First-principles data

Within rVV10, GeSb2Te4 (space group R3m) (remark: without LO-TO splitting) is found to have a top optical phonon of 171 cm-1. In the lab, GeSb2Te4 (alloy, R-3m) shows a highest zone-centre phonon of 172.5 cm⁻¹ (film, Raman scattering at 633 nm).
the rubidium scandium indium iodide RbScIn2I6 (space group R3) (at the lattice parameters of RbYIn2I6) was studied in DFT-PBEsol (remark: without LO-TO splitting), where its top optical phonon equals 190 cm-1.
Within r2SCAN+rVV10, Ag2WS4 (space group I-42m) (remark: without LO-TO splitting) is found to have a top optical phonon of 452 cm-1.
the hafnium tin oxide HfSnO (space group P3m1) was studied in DFT-r2SCAN (remark: without LO-TO splitting), where its top optical phonon equals 410 cm-1.
Within PET-OMAD-S (machine-learned potential), the scandium indium aluminum nitride Sc2InAlN4 (space group R3m) (remark: without LO-TO splitting) is found to have a top optical phonon of 679 cm-1.
the titanium oxide TiO2 (space group R3m) (at the lattice parameters of MoO2) was studied in r2SCAN+D3(BJ) (remark: without LO-TO splitting), where its top optical phonon equals 761 cm-1. In the lab, unstrained TiO2 (P42/mnm) shows a highest zone-centre phonon of 828 cm⁻¹ (300 K, polarised Raman).
In5GaAs3PSb2 (space group P1) (+1.2% biaxial strain in the (010) plane) was studied in PET-MAD-S 1.6 (machine-learned potential) (remark: without LO-TO splitting), where its top optical phonon equals 297 cm-1.
Within DFT-PBEsol, In3Ga2P5 (space group Imm2) (remark: without LO-TO splitting) is found to have a top optical phonon of 362 cm-1.
Be2ZnSe2Te (space group I-4m2) was studied in DFT-PBEsol (remark: without LO-TO splitting), where its top optical phonon equals 543 cm-1.
Within DFT-HSE06, intermetallic CaPdAl6 (space group P4/mmm) (ε_biax = -1.6% in the (001) plane) (remark: without LO-TO splitting) is found to have a top optical phonon of 408 cm-1.
Within EAM (force field), intermetallic MgZr4Ag (space group P4/mmm) (remark: without LO-TO splitting) is found to have a top optical phonon of 286 cm-1.
Within rev-vdW-DF2, TiNbAl (space group P63/mmc) (remark: without LO-TO splitting) is found to have a top optical phonon of 349 cm-1.
CaO2 (space group Immm) was studied in DFT-r2SCAN (remark: without LO-TO splitting), where its top optical phonon equals 903 cm-1.
Within DFT-PBEsol, TaCu3 (space group Pm-3m) (remark: without LO-TO splitting) is found to have a top optical phonon of 178 cm-1.
Rb2ZrClI3Br2 (space group Cm) (uniaxial [001] strain of +2%) was studied in DFT-PBEsol (remark: without LO-TO splitting), where its top optical phonon equals 296 cm-1.
Within DFT-PBEsol, the gold gallium sulfide AuGaS2 (space group R-3m) (remark: without LO-TO splitting) is found to have a top optical phonon of 442 cm-1.
SrLa2ZrO6 (space group R-3) was studied in DFT-PBEsol (remark: without LO-TO splitting), where its top optical phonon equals 644 cm-1.
BTaO4 (space group F-43m) was studied in PET-OMat-S (machine-learned potential) (remark: without LO-TO splitting), where its top optical phonon equals 1134 cm-1.
Ge3CO8 (space group C2) was studied in SevenNet-0 (machine-learned potential) (remark: without LO-TO splitting), where its top optical phonon equals 1014 cm-1.
chalcopyrite CuGaSe2 (under an applied pressure of 1 GPa) was studied in PET-OMAD-S (machine-learned potential) (remark: without LO-TO splitting), where its top optical phonon equals 245 cm-1. Measurements on CuGaSe2 (chalcopyrite, I-42d) at ambient pressure find a highest zone-centre phonon of 273 cm⁻¹ (single crystal, E mode, Raman).
AlScN2 (space group C2/m) (+3% biaxial strain in the (100) plane, other dimensions held) was studied in DFT-r2SCAN (remark: without LO-TO splitting), where its top optical phonon equals 732 cm-1.
AuGaSSe (space group P6_3mc) was studied in rVV10 (remark: without LO-TO splitting), where its top optical phonon equals 289 cm-1.
intermetallic PdIn (space group Pm-3m) (uniaxial [111] strain of +0.75%) was studied in SOGGA (remark: without LO-TO splitting), where its top optical phonon equals 154 cm-1.
Li3Ga (space group Fm-3m) was studied in DFT-PBEsol (remark: without LO-TO splitting), where its top optical phonon equals 388 cm-1.
the indium gallium aluminum antimonide InGaAl2Sb4 (space group P-4m2) (under an applied pressure of 3 GPa) was studied in PET-OMAD-S+D3(BJ) (machine-learned potential) (remark: without LO-TO splitting), where its top optical phonon equals 352 cm-1.
1T-VTe2 (space group P-3m1) was studied in rVV10 (remark: without LO-TO splitting), where its top optical phonon equals 248 cm-1.
delafossite AgAlO2 (space group R-3m) (under an applied pressure of 6 GPa) was studied in DFT-PBEsol (remark: without LO-TO splitting), where its top optical phonon equals 724 cm-1. In the lab, AgAlO2 (3-layer polytype, R-3m) at ambient pressure shows a highest zone-centre phonon of 711 cm⁻¹ (powder, Raman).
intermetallic NbMoPd (space group P4/nmm) was studied in DFT-r2SCAN (remark: without LO-TO splitting), where its top optical phonon equals 266 cm-1.
Within DFT-r2SCAN, AuAgIn3Sn (space group Pmm2) (at 1.5 GPa) (remark: without LO-TO splitting) is found to have a top optical phonon of 154 cm-1.
Within DFT-PBEsol, ilmenite-type ZnSnO3 (remark: without LO-TO splitting) is found to have a top optical phonon of 607 cm-1.
the silver titanium tin carbide AgTi4SnC2 (space group P-6m2) was studied in DFT-PBEsol (remark: without LO-TO splitting), where its top optical phonon equals 638 cm-1.
Within rVV10, Sn3MgO4 (space group Amm2) (remark: without LO-TO splitting) is found to have a top optical phonon of 547 cm-1.